Computed values

According to DFT-PBEsol, ScAl3N4 (P3m1) has a volume of 11.4 Å³/atom. As measured, SnAu (P63/mmc) has a volume of 22.35 Å³/atom (diffraction). According to PBE+D3(BJ), delta-SnAu (#194) has a volume of 23.1 Å³/atom.